Computed values

According to r²SCAN, AlBO$_8$PV [P2] (remark: without LO-TO splitting) has a highest zone-center phonon of 1174 cm-1.
According to r²SCAN, half-Heusler MgPdSb has a least plasma energy over polarisations of 6.27 eV, a share of sunlight that a flat surface absorbs of 36 %, a plasmonic quality −ε1/ε2 at 250 nm of 0.20, a reflectance at 250 nm of 42 % and a transmittance of daylight through a film 10 nm thick of 86 %.
According to r²SCAN+rVV10, In$_{10}$Pb$_3$Te$_3$ [I4/mmm] has a spin polarisation of the current, negative for the minority spin of 0.0 %, a root-mean-square Fermi velocity of 9.44 10⁵ m/s, a lowest plasma frequency of any direction of 3.02 eV, a resistivity times mean free path of 20.2 10⁻¹⁶ Ω m², a resistivity times mean free path, along the best axis of 16.0 10⁻¹⁶ Ω m² and a resistivity times mean free path, along the worst axis of 43.0 10⁻¹⁶ Ω m².
At the r²SCAN level, AlC$_2$Sc$_2$Ta [P6$_3$/mmc] shows a volume of 14.8 Å³/atom.
According to HSE06+D3, In3Se3Cl [P3m1] has a calculated least direct gap of 1.45 eV, a density of 5.40 g/cm³ and an energy above competing phases of 73 meV/atom.
At the a calculation of effective masses (r²SCAN on HSE06+D3's structure, without spin-orbit coupling) level, GaITe [Pnnm] shows a mean hole mass of 0.86 mₑ, a density-of-states mass of the electrons of 1.00 mₑ, an electron mass in the lightest direction of 0.27 mₑ, an electron mass in the heaviest direction of 1.26 mₑ, an electrons' distance to the next band at their edge of 0.21 eV and a density-of-states mass of the holes of 1.55 mₑ.
At the r²SCAN's bands with HSE06's correction to the gap (with spin-orbit coupling) level, Br$_4$OU [I4/m] (temperature: 600, doping: 20) shows a calculated band gap with spin-orbit coupling, negative for an overlap of 1.98 eV.
At the phonons alone in r²SCAN, at 300 K level, CuInPt$_2$ [I4/mmm] shows a mean free path of electrons at 300 K in r2SCAN of 30.3 nm.
Experimentally, SnSe (Fm-3m) has a volume of 27.27 Å³/atom (diffraction). At the vdW-DF-cx level, SnSe [Pnma] shows a volume of 26.0 Å³/atom.
At the r²SCAN level, Li4Cl [I41/amd] shows a formation energy of -0.66 eV/atom.
At the r²SCAN level, Na$_3$O$_4$P [Pmn2$_1$] shows an electronic permittivity of 2.17, a lowest optical vibration of 79 cm⁻¹, a highest vibration at Γ, with the longitudinal shift of 1095 cm⁻¹ and a polar coupling factor 1/ε∞ − 1/ε0 of 0.239.
According to r²SCAN+rVV10, F$_3$NaRa [Pm$\bar{3}$m] has a lowest optical vibration at Γ of 69 cm⁻¹, a highest vibration at Γ, with the longitudinal shift of 494 cm⁻¹ and a mean frequency of the polar vibrations of 71 cm⁻¹.
According to r²SCAN, CeThOs4B4 [F222] (remark: the magnetic order is undecided) has a largest atomic moment of 0.67 μB, a magnetisation of 0.05 T, a size of the spin polarisation at Fermi level of 53 % and a lead of parallel spins over the best other order of 2 meV per magnetic atom.
According to r²SCAN+rVV10, As$_4$Bi$_3$La [Pm$\bar{3}$m] has a magnetic moment of 0.00 μB/atom.
At the r²SCAN+rVV10 level, CrITe [I4$_1$md] shows a largest atomic moment of 3.21 μB and a magnetisation of 0.40 T.
According to r²SCAN, IPdSb [P2$_1$3] has a calculated band gap of 0.00 eV.